* BaCl2, thin (001)-oriented layer, about 9 Å thick, with fluorine in place of the outermost chlorine: GGA-PBEsol theoretical band gap 4.91 eV
* Sn2HfS5Se (Cm): HSE06@PBE theoretical band gap 1.17 eV
* Li2HOI (Pnma), (001) facet, 9.9-Å-thick slab: HSE theoretical band gap 4.73 eV
* ordered Ba0.5Sr0.5TiO3 (Amm2): r2SCAN0 theoretical band gap 4.38 eV; vs experiment: Ba0.5Sr0.5TiO3 (alloy, Pm-3m): band gap 3.46 eV (film, optical absorption edge)